manganese dioxide (space group #141) / PBE (remark: not the ground state) / density: 4.548 g/cm³ / mean nearest-neighbor separation: 1.891 Å / a-axis lattice constant: 3.747 Å / lattice constant c: 9.042 Å / minimum nearest-neighbour distance for Mn: 1.891 Å [expt.: MnO2 (pyrolusite (β), P42/mnm): density 5.06 g/cm³ (pure material)]
iron carbide (space group #62), +1.5% biaxial strain in the (100) plane / MACE-MPA-0 (machine-learned potential) / V/N: 9.7 A^3/atom [expt.: unstrained Fe3C (Pnma): volume 9.71 Å³/atom (diffraction)]
InGaPSb (space group #25), +2% biaxial strain in the (001) plane / PBEsol / wavenumber of the lowest-lying optical phonon at the Brillouin zone centre (negative if imaginary): 53.41 cm-1
ZrAu2 (space group #139) / PBEsol / DOS within ~0.2 eV of EF: 0.546 states/eV per atom / mean Fermi speed: 2.491 10⁵ m/s / polarization-averaged intraband plasma energy: 2.441 eV / basal-plane Drude plasma energy ħω_p: 2.607 eV / ωp ∥ c: 2.068 eV / orientation-averaged ρλ product: 30.64 10⁻¹⁶ Ω m²